DFT results

## K2HgSnTe4 (I-42m), (100) surface
r2SCAN results
specific surface energy: 0.20 J/m2

## Li7VN4 (#215)
r2SCAN results
ΔH_f: -0.87 eV atom⁻¹

## NbTe3 (#11), (201) face
r2SCAN+rVV10 results
specific surface energy: 0.17 J/m2

## BeGeN2 (Pna21)
DD-RSH-CAM with spin-orbit coupling results
theoretical electronic band gap: 5.67 eV
observed: BeGeN2 (Pmc21): band gap 4.9 eV (powder, diffuse reflectance)

## MnRu16Si15 (#225)
r2SCAN results
ΔH_f: -0.65 eV atom⁻¹

## MnGa2 (#123)
PBEsol results
remark: the magnetic order is undecided
total magnetic moment per atom: 0.41 μB/atom

## GeSiO4 (#152)
r2SCAN results
remark: without LO-TO splitting
maximum zone-center phonon frequency (no LO-TO splitting): 1113 1/cm

## La24In7SbO48 (P1), no spin
r2SCANh results
D_calc: 6.36 g cm⁻³